First-principles data

When Na3Cr(PO4)2 in C2/m, No. 12 is calculated with r2SCAN, the highest magnetic moment on any atom is 2.43 μB, the volume magnetization μ0M is 0.00 T and the energy advantage of parallel spin alignment over the best alternative arrangement is -3 meV per magnetic atom. When Na3Cr(PO4)2 (C2/c) is measured, the saturation moment per atom is 0.2071 μB (powder, in a saturating field, 1.6 K, pulsed-field magnetisation scaled to SQUID data). When SrLaMn2O6 in R32, No. 155 is calculated with r2SCAN, the highest magnetic moment on any atom is 2.97 μB, the volume magnetization μ0M is 0.71 T, the absolute value of the spin polarization at EF is 100 % and the energy advantage of parallel spin alignment over the best alternative arrangement is 16.6 meV per magnetic atom. When FeTa2O6 in P42/mnm is calculated with r2SCAN+U, the highest magnetic moment on any atom is 3.49 μB, the volume magnetization μ0M is 0.00 T and the energy advantage of parallel spin alignment over the best alternative arrangement is -2 meV per magnetic atom. When FeTa2O6 (P42/mnm) is measured, the ordered moment is 4.08 μB (for Fe). We ran PBE on Pd9Se in Cmmm, No. 65 and found that its highest magnetic moment on any atom is 0.26 μB, its volume magnetization μ0M is 0.06 T, its absolute value of the spin polarization at EF is 19 % and its energy advantage of parallel spin alignment over the best alternative arrangement is 0.0 meV per magnetic atom. We ran r2SCAN on Gd2Ni17 in R-3m, No. 166 and found that its highest magnetic moment on any atom is 7.12 μB, its volume magnetization μ0M is 0.26 T, its absolute value of the spin polarization at EF is 72 % and its energy advantage of parallel spin alignment over the best alternative arrangement is -7 meV per magnetic atom. As measured, Gd2Ni17 (P63/mmc) has a saturation moment per atom of 0.493 μB (possible nickel contamination, not corrected). When La4Mn2PdPtO12 in P-1, No. 2 is calculated with r2SCAN+U, the highest magnetic moment on any atom is 3.91 μB, the volume magnetization μ0M is 0.00 T and the energy advantage of parallel spin alignment over the best alternative arrangement is -52 meV per magnetic atom. When Sr2Be2RuO7 in P-421m is calculated with r2SCAN, the highest magnetic moment on any atom is 0.81 μB, the volume magnetization μ0M is 0.00 T and the energy advantage of parallel spin alignment over the best alternative arrangement is -4 meV per magnetic atom. We ran PBE on CaCr2O4 in Fd-3m, No. 227 and found that its highest magnetic moment on any atom is 2.38 μB, its volume magnetization μ0M is 0.00 T and its energy advantage of parallel spin alignment over the best alternative arrangement is -13 meV per magnetic atom. Measurements on CaCr2O4 (Pnma) find an ordered moment of 2.88 μB (for Cr, 1.5 K, neutron powder diffraction). When FeO in Fm-3m, No. 225 is calculated with r2SCAN (remark: the magnetic order is undecided), the highest magnetic moment on any atom is 3.52 μB, the volume magnetization μ0M is 2.41 T, the absolute value of the spin polarization at EF is 100 % and the energy advantage of parallel spin alignment over the best alternative arrangement is 2.7 meV per magnetic atom. Measurements on it find an ordered moment of 4.03 μB (for Fe, for the composition Fe₀.₉₉O, at 8 K, by neutron diffraction, on a powder). When TiFe5 in F-43m, No. 216 is calculated with r2SCAN, the highest magnetic moment on any atom is 3.17 μB, the volume magnetization μ0M is 1.77 T, the absolute value of the spin polarization at EF is 44 % and the energy advantage of parallel spin alignment over the best alternative arrangement is 201 meV per magnetic atom. When TaSeS in P-3m1 is calculated with r2SCAN+rVV10 (remark: the magnetic order is undecided), the highest magnetic moment on any atom is 0.34 μB, the volume magnetization μ0M is 0.14 T, the absolute value of the spin polarization at EF is 42 % and the energy advantage of parallel spin alignment over the best alternative arrangement is 0.0 meV per magnetic atom. When UO2 in Immm, No. 71 is calculated with r2SCAN, the highest magnetic moment on any atom is 1.71 μB and the volume magnetization μ0M is 0.57 T. As measured, UO2 (Fm-3m) has an ordered moment of 1.8 μB (for U, neutron diffraction).